First-principles data

Crystal	Symmetry	System	Theory	Remark	Result	measured
Ba2CrO3F	P4/nmm	-	DFT-PBEsol	-	θ_D from elastic constants 363.5 K	-
BaTiV2O8	C2/m	(110) face, 14.1 Å thick	HISS+SOC	-	theoretical smallest direct gap 3.087 eV	-
Y4BSe2S	Cmmm	-	DFT-PBEsol	-	average DOS within approximately ±0.4 eV of the Fermi level 0.309 states/eV per atom; isotropic shear modulus μ (Hill approximation) 55.13 GPa; isotropic Young's modulus in the Voigt–Reuss–Hill (VRH) scheme 136.2 GPa; energy relative to the composition-weighted average of Y4BSe3 and Y4BS3 in their Cmmm forms 45.16 meV atom⁻¹; Poisson's ratio (Voigt–Reuss–Hill average) 0.235; polycrystalline longitudinal sound velocity 5.455 km s⁻¹	-
HfNiP	Pnma	(010) face, 7.3 Å thick	DFT-PBEsol	-	average DOS within approximately ±0.2 eV of the Fermi level 0.826 states/eV per atom	-
BiAlO3	P4mm	-	DFT (r2SCAN)	-	theoretical largest eigenvalue gap in the neighborhood of the Fermi level 2.346 eV; theoretical energy of the lowest unoccupied state relative to the highest occupied state 2.346 eV	-
MgBeSe2	Cm	-	r2SCAN+D3(BJ)-ATM	doubtful	conduction-band effective mass 0.42 m0	-
GeCu2O4	Fddd	-	hybrid DFT (HSE06)	-	theoretical largest eigenvalue gap in the neighborhood of the Fermi level 3.208 eV; theoretical energy of the lowest unoccupied state relative to the highest occupied state 3.208 eV; maximum local spin moment 0.763 μB	GeCu2O4 (I41/amd): ordered moment 0.89 μB (for Cu, 2 K, neutron powder diffraction)
TiRh	-	(001) film, about 8 Å thick, with Ir for the outermost Rh	vdW-DF3-opt1	-	average DOS within approximately ±0.2 eV of the Fermi level 0.806 states/eV per atom	-
Mn2Fe4CoNi5	Pmm2	-	HSE03	-	magnetic moment per atom 2.01 μB/atom	-
Na2TiTeO6	R-3	(11-20) face, 8.1 Å thick	hybrid DFT (HSE06)	-	VBM depth below vacuum 7.75 eV	-
BaMgF4	Cmcm	(010) surface, 7.2 Å film	r2SCAN+SOC	-	VBM depth below vacuum 8.69 eV	-
Sr5AgZn4	P4/mmm	(110) face, 8.1 Å thick	N12	doubtful: it includes the strain energy of another functional's geometry	surface energy σ 0.59 J m-2	-
BaV2O6	C2/m	(010) face, 5.6 Å thick	MS0	-	E_vac − E_CBM 3.81 eV	-
ordered AlAs0.8Sb0.2	Cm	neutral vacancy on the Sb sublattice (V_{Sb}), relative to the pure elements, supercell of 50 atoms	DFT (LDA)	doubtful: it includes the strain energy of another functional's geometry	formation energy 3.03 eV	-
VMn2Al5	I4/mmm	neutral H in an interstitial position (H_{i}), simulation box of 32 atoms	DFT (LDA)	-	average DOS within approximately ±0.4 eV of the Fermi level 0.557 states/eV per atom; spin polarization near the Fermi level -26.64 %; total spin moment per cell 17.59 μB; maximum local spin moment 2.567 μB	-
Mg2Cd3S3Se2	Cm	P at the S position (P_{S}) (next to 1 Cd and 3 Mg), 1 in every 9 substituted	DFT (r2SCAN)	-	substitution energy E_sub 3.21 eV	-
ZnTiO3	Cmc21	(110) face, 11.8 Å thick	DFT-PBEsol	-	E_vac − E_CBM 4.43 eV	-
TaAs2	I4/mmm	(101) face, 9.5 Å thick	DFT-PBEsol	-	surface energy σ 0.89 J m-2	-
PdIrTe3	Cmc21	-	hybrid DFT (HSE06)	-	average DOS within approximately ±0.2 eV of the Fermi level 0.440 states/eV per atom	-
Sr2Bi2O4BrCl	Pm	-	hybrid DFT (HSE06)	-	average nearest-neighbor distance around Bi (CN = 4) 2.208 Å	-
Au2CuSn3	Cmcm	(010) surface, 11.2 Å film	SG4	doubtful: it includes the strain energy of another functional's geometry	surface energy σ 0.78 J m-2	-
Mo2Rh2Pt5	C2/m	(100) face, 16.5 Å thick	r2SCAN+SOC	-	electron work function 5.03 eV	-
Fe2Al	P-3m1	-	DFT-PBEsol	-	K_MCA (> 0 for an easy axis) -0.845 MJ/m³; orbital magnetic moment of the most magnetic element 0.040 μB; Poisson's ratio (Voigt–Reuss–Hill average) 0.292; polycrystalline longitudinal sound velocity 6.561 km s⁻¹; S-wave velocity of the polycrystalline material 3.558 km s⁻¹; θ_D from elastic constants 519.4 K	-
GaAl5N5P	Cm	neutral vacancy on the N sublattice (V_{N}) (site 4 of 5), relative to the pure elements, supercell of 36 atoms	MACE-MPA-0 (machine-learned potential)	-	formation energy 5.22 eV	-